Calculated properties

At the PET-OMAD-S (machine-learned potential) level, orthorhombic NiGe in Pnma shows a volume of 13.1 A^3/atom. When it is measured, the volume is 13.40 Å³/atom (diffraction).